DFT results

crystal  space group  system  functional  remark  mean atomic volume [Å3/atom]  measured
cubic Ti6PdCu  Pm-3, #200  -  optPBE-vdW  -  16.0  -
monoclinic Bi2AsSe2  C2/m, #12  -  r²SCAN  -  28.7  -
Sr2CuO3  Immm  +1% biaxial strain in the (010) plane  GGA-PBEsol  -  14.4  unstrained Sr2CuO3 (Immm): volume = 14.54 Å³/atom (diffraction)
monoclinic BaP3  C2/m, #12  -  r²SCAN  -  25.0  -
tetragonal NiZn3  I4/mmm, #139  -  GGA-PBEsol  -  12.4  -
rhombohedral KLuO2  R-3m, #166  -  optB88-vdW  -  15.2  -
tetragonal CaCo2Si2  I4/mmm, #139  -  HSEsol  -  14.3  -
ScAlN2  C2/m  -  r²SCAN  -  11.5  -
MgCd2HgTe4  P3m1  -  PET-MAD-S 1.6+D3(BJ) (machine-learned potential)  -  34.3  -
tetragonal Sc4SiSe3  I4/mmm, #139  uniaxial strain ∥ [100]: +2%  HSE  -  20.5  -
tetragonal RhPdZnAl  P4mm, #99  uniaxial strain ∥ [110]: -1.5%  rVV10  doubtful: this method may have relaxed the cell to another structure than the given one  14.3  -
FeMn2CoAl2  I4/mmm  -  GGA-PBEsol  -  11.6  -
Ta5Cu  Cmmm  -  GGA-PBEsol  -  16.8  -
monoclinic ordered Ba2Se0.5S2.5  Cm, #8  -  PET-OMAD-S (machine-learned potential)  -  28.9  -
monoclinic CaZrHf2O7  C2, #5  +2% (001) biaxial strain  HSE  -  15.8  -
Be4ZnSe5  R3m  -  PET-OMat-S (machine-learned potential)  -  18.6  -